In2Ga2PAs3 in R3m, +1% biaxial strain in the (10-10) plane by DFT-PBEsol (remark: without LO-TO splitting) => highest Γ-point phonon frequency 313 cm⁻¹
Hf3Ge3N8 in R-3m, +3% biaxial strain in the (11-20) plane by DFT-PBEsol (remark: without LO-TO splitting) => highest Γ-point phonon frequency 808 cm⁻¹
NaGaAs in C2/m, -3% biaxial strain in the (001) plane by DFT-PBEsol => lowest Γ-point phonon frequency excluding acoustic modes (imaginary reported as negative) 73.09 cm⁻¹
MgBe3Se4 in P63mc by mBEEF => me* 0.48 m_0
Hf2AlO in P63/mmc, on the lattice of Ti2AlO by hybrid DFT (HSE06) => calculated Eg 0.00 eV
Rb2ZrClBr5 in I4mm by r2SCAN+rVV10+SOC => calculated Eg 2.92 eV
TaNbF8 in Cmmm by HSE06+D3(BJ) => K0 44 GPa
MnRhPtSn in F-43m by WC => magnetic moment 1.08 μB/atom
SrPt3Ga4 in P4/mmm by PET-OMAD-S (machine-learned potential) => stiffness matrix element C44 28.88 GPa, Poisson's ratio (Voigt–Reuss–Hill average) 0.405, longitudinal sound speed in the polycrystalline material 3.530 km/s, transverse elastic wave velocity in the polycrystal 1.409 km/s, elastic Debye temperature θD 178.6 K
Hf4ZrRh in P4/mmm by AM05 => electronic DOS in a window of about ±0.2 eV centered on the Fermi energy 1.028 states/eV per atom
ZrNiSi4 in R-3m by DFT (r2SCAN) => phonon-limited in-plane resistivity ρab at 300 K 38.79 uOhm cm, ρc (phonon-limited, 300 K) 16.14 uOhm cm, λe-ph 0.246, average distance an electron travels between collisions at 300 K 10.45 nm
InAl3N4 in Amm2, -1.6% uniaxial strain along [100] by DFT (r2SCAN) => calculated smallest valence-to-conduction band gap at the same k-point 2.380 eV
TaB2 (tantalum diboride) in Pmmn by DFT-PBEsol => lowest Γ-point phonon frequency excluding acoustic modes (imaginary reported as negative) 143.6 cm⁻¹, λe-ph 0.678, average distance an electron travels between collisions at 300 K 4.180 nm
GaGe2Sb in I-42d, at 6 GPa by hybrid DFT (HSE06) => calculated smallest valence-to-conduction band gap at the same k-point 0.806 eV
Zn2Si2SbAs3 in C2 by DFT (r2SCAN) (remark: doubtful) => ⟨ε∞⟩ 12.07, n_avg (long-wavelength limit, mean over directions) 3.475
B5AlN4As2 in P3m1 by hybrid DFT (HSE06) => formation enthalpy -0.23 eV/atom
SnSi3 in P-4m2, at 0.5 GPa by vdW-DF-C09 => calculated Eg 0.16 eV
In2AlP2N in P3m1 by hybrid DFT (HSE06) => calculated Eg 0.00 eV
Zn3Sc2Os in P4/mmm by DFT-PBEsol => lowest Γ-point phonon frequency excluding acoustic modes (imaginary reported as negative) 82.12 cm⁻¹
GaAl2N3 in Immm, -2.4% uniaxial strain along [010] by hybrid DFT (HSE06) => calculated Eg 4.17 eV; vs experiment: GaAl2N3 (alloy, P63mc): band gap = 4.87 eV (film, optical transmittance and reflectance)
MoRh2Al in P4/mmm by r2SCAN+rVV10 => formation enthalpy -0.65 eV/atom
Mg2Sc2N2SO in I4/mmm by hybrid DFT (HSE06) => average volume per atom 12.3 Å³/atom
Ti3Cd2 in R-3m, on the lattice of Ti3Al2 by DFT (r2SCAN) => electronic DOS in a window of about ±0.2 eV centered on the Fermi energy 0.814 states/eV per atom, DOS spin polarization near EF 2.38 %, highest spin moment of any atom 0.937 μ_B
Cd2Zn2S3Se in Amm2 by DFT (r2SCAN) => static dielectric constant ε0 9.3
Cd3S2Te in I-4m2 by DFT (r2SCAN) => lowest Γ-point phonon frequency excluding acoustic modes (imaginary reported as negative) 38.30 cm⁻¹, average κL at 300 K 4.883 W/(m K), lattice contribution to the thermal conductivity normal to the c axis at 300 K 5.591 W/(m K), average κL at 300 K (isotopically pure) 4.985 W/(m K)
MgPb3Ga4O10 in P1 by DFT-PBEsol => elastic Debye temperature θD 287.1 K
K3RbPd2H4 in Amm2 by DFT (LDA) (remark: doubtful: it includes the strain energy of another functional's geometry) => formation energy referenced to the I4/mmm phases of Rb2PdH2 and K2PdH2 4.437 meV/atom
SiTe in Cmc21, -3% biaxial strain in the (010) plane by HSE06+D3(BJ) => calculated Eg 0.89 eV; vs experiment: unstrained SiTe (amorphous): optical gap = 1.24 eV (mobility edge to mobility edge transition, pump-probe reflectivity)
YNbO4 (yttrium orthoniobate) in I41/amd by optPBE-vdW => me* 1.04 m_0
BaNi3Ag2 in P6/mmm by hybrid DFT (HSE06) (remark: doubtful: a missing or small moment may come from starting with too little spin, or none) => electronic DOS in a window of about ±0.2 eV centered on the Fermi energy 0.407 states/eV per atom, shear modulus (VRH average) 37.09 GPa, modulus of elasticity (Hill average) 96.93 GPa, stiffness matrix element C11 123.4 GPa, stiffness matrix element C12 60.97 GPa, stiffness matrix element C13 54.33 GPa
F (elemental fluorine) in C2/m, at 3 GPa by HSE06+D3 => calculated smallest valence-to-conduction band gap at the same k-point 5.719 eV
CaZnBr2 in R-3m by DFT-PBEsol => formation enthalpy -1.30 eV/atom